{"compound": "Sr2CuInO3S", "space_group": "P4/nmm, tetragonal", "system": "Ba_Sr (4-fold site), 1 out of 8", "method": "HSE06", "calculated width of the largest electronic gap close to E_F [eV]": 1.948, "calculated energy separation between the highest filled and lowest empty states [eV]": 1.948, "expt.": "undoped Sr2CuInO3S (P4/nmm): band gap 2.29 eV (powder, diffuse reflectance)"}